First-principles data

tetragonal HfAl2SrO6 (P4/mmm) was studied in DFT-PBE (remark: without LO-TO splitting), where its highest zone-center phonon frequency equals 834 cm⁻¹. Within PBE+SOC, cubic SnZr3 (Fm-3m) is found to have a density of states within about 0.2 eV of the Fermi level of 1.446 states/eV per atom and a mean Fermi velocity of 2.238 10⁵ m/s. Nb2ZrMoO8 (Pmm2) (-3% uniaxial strain along [010]) was studied in revPBE, where its density of states within about 0.4 eV of the Fermi level equals 0.834 states/eV per atom. Within DFT-r2SCAN, Y2ScInN4 (Cm) (-1% biaxial strain in the (001) plane) is found to have a calculated smallest direct gap of 1.769 eV. In experiments on unstrained GaSe (P63/mmc), the smallest direct gap is 1.97 eV (powder, diffuse reflectance). Within HSE06@PBE, β-GaSe (P63/mmc) (+1% biaxial strain in the (0001) plane) is found to have a calculated smallest direct gap of 1.333 eV. trigonal AgSbSeTe (P3m1) (biaxially strained by +1% in the (0001) plane) was studied in DFT-PBE, where its strain normal to the (0001) plane equals -1.012 %. tetragonal SnCdO2 (P4/nmm) was studied in MACE-MPA-0+D3(BJ) (machine-learned potential), where its formation energy equals -1.19 eV per atom. Within DFT-PBE, monoclinic SnSi2S6 (C2) is found to have a density of 2.765 g/cm³, a mean distance to the nearest neighbour of 2.179 Å, a lattice constant a of 11.00 Å, a lattice constant b of 5.739 Å, a lattice constant c of 6.987 Å and a β of the conventional cell of 91.89 °. In the lab, unstrained Ta2Ba4O9 (P63/m) shows a = 6.189, c = 16.128 Å (diffraction). γ-Ta2Ba4O9 (P63/m) (biaxially strained by -1.2% in the (0001) plane) was studied in DFT-PBEsol, where its lattice constant a equals 5.974 Å, its lattice constant c equals 16.66 Å, its density equals 6.805 g/cm³, its mean distance to the nearest neighbour equals 2.140 Å, its shortest distance from Ba to its first shell of neighbours equals 2.603 Å and its longest distance from Ba to its first shell of neighbours equals 3.271 Å. rhombohedral ordered Ga0.2Al0.8Sb (R3m) (biaxially strained by +1.5% in the (0001) plane) was studied in DFT-PBE (remark: doubtful: the gap is so narrow that the bands may be inverted), where its hole mass (harmonic mean over directions) equals 0.088 m_e. orthorhombic NiPtGe2 (Pmc21) (uniaxial strain ∥ [001]: -1%) was studied in DFT-PBEsol, where its density of states within about 0.2 eV of the Fermi level equals 0.297 states/eV per atom, its energy relative to the unstrained cell equals 0.756 meV/atom and its uniaxial stress, positive in tension equals -1.470 GPa. tetragonal Ni7FeMn6 (P4/mmm) (biaxially strained by -4.5% in the (001) plane) was studied in WC, where its net magnetic moment equals 2.12 μB per atom. tetragonal SbBP2 (P-4m2) was studied in PET-OMat-S (machine-learned potential), where its formation energy equals 0.17 eV per atom. rhombohedral BiSbSeTe2 (R3m) (biaxially strained by +3.6% in the (0001) plane) was studied in PBE+D3(BJ), where its lattice constant a equals 4.397 Å, its lattice constant c equals 28.32 Å, its density equals 6.986 g/cm³, its mean distance to the nearest neighbour equals 3.051 Å, its shortest distance from Sb to its first shell of neighbours equals 3.028 Å and its longest distance from Sb to its first shell of neighbours equals 3.048 Å. Within SevenNet-0 (machine-learned potential), orthorhombic ZrNbSrBaO6 (Pmmm) is found to have a shear modulus (Hill average) of 57.55 GPa and a Young's modulus (Hill average) of 153.4 GPa. Within DFT-PBEsol, orthorhombic Ni2CoMn (Pmm2) (remark: doubtful) is found to have a net magnetic moment of 1.09 μB per atom. rhombohedral Al6GaP7 (R3m) was studied in MACE-MPA-0 (machine-learned potential), where its elastic constant C44 equals 38.05 GPa. Within PW91, a sheet of Bi2In2SeTe5 (remark: doubtful) is found to have an ionization potential of 4.98 eV. cubic SnNiTi (F-43m) (using the HfNiSn cell parameters) was studied in DFT-PBEsol, where its net magnetic moment equals 0.00 μB per atom. Within GFN1-xTB (tight binding), trigonal MoNbSSe3 (P3m1) (biaxially strained by +1% in the (0001) plane) (remark: doubtful: it relaxed to a cell whose proportions differ from the given one's by over 8%) is found to have a density of states within about 0.2 eV of the Fermi level of 0.796 states/eV per atom, an energy relative to the unstrained cell of 1.699 meV/atom and a mean in-plane stress, positive in tension of 1.331 GPa. Al5P4As (Imm2) (-3% uniaxial strain along [100]) was studied in DFT-PBEsol, where its longest distance from As to its first shell of neighbours equals 2.445 Å and its mean transverse strain equals 0.773 %. Within PBE+D3(BJ), rhombohedral GaAlSe2Te (R3m) (using the ScGaSe2Te cell parameters) is found to have a calculated band gap of 0.00 eV. monoclinic Ni4WTi (C2/m) (biaxially strained by +2% in the (010) plane) was studied in DFT-r2SCAN, where its density of states within about 0.2 eV of the Fermi level equals 0.660 states/eV per atom. Experimentally, TlAgSe2 (P-31m) has a volume of 28.01 Å³/atom (diffraction). tetragonal TlAgSe2 (I-4m2) was studied in DFT (LDA), where its volume equals 23.1 Å³ per atom. orthorhombic TaTi3O8 (Immm) was studied in SevenNet-l3i5 (machine-learned potential) (remark: without LO-TO splitting), where its highest zone-center phonon frequency equals 719 cm⁻¹. Within DFT-PBE, orthorhombic CoIrRuTa (Pmmm) (uniaxial strain ∥ [010]: +1.2%) is found to have a volume of 14.1 Å³ per atom. Within PW91, monoclinic ordered Zr0.25Ti0.75Si0.75Ge0.25 (Pm) (biaxially strained by +1.5% in the (010) plane) is found to have a density of states within about 0.2 eV of the Fermi level of 0.328 states/eV per atom. Experimentally, Bi2O3 (P-421c) has a volume of 16.88 Å³/atom (diffraction). cubic Bi2O3 (Fd-3m) was studied in rev-vdW-DF2, where its volume equals 17.8 Å³ per atom. Within DFT-PBE, cubic Ir4TiTa (F-43m) is found to have a volume of 16.0 Å³ per atom. Experimentally, unstrained Ni3Fe (Pm-3m) has an ordered moment of 3 μB (for Fe, ordered alloy, approximate value, neutron scattering). Within DFT-PBEsol, awaruite (Ni3Fe) (+1.5% strain along [001], no Poisson relaxation) is found to have a density of states at the Fermi level of 0.777 states/eV per atom, a spin polarisation near the Fermi level of -60.68 %, a largest spin moment on one atom of 2.882 μB, an energy relative to the unstrained cell of 2.046 meV/atom and a uniaxial stress, positive in tension of 4.583 GPa. Na3LiI4 (P-43m) was studied in PW91, where its formation energy equals -1.43 eV per atom. tetragonal Al3AsSb2 (I-4m2) was studied in DFT-PBEsol, where its bulk modulus equals 59 GPa.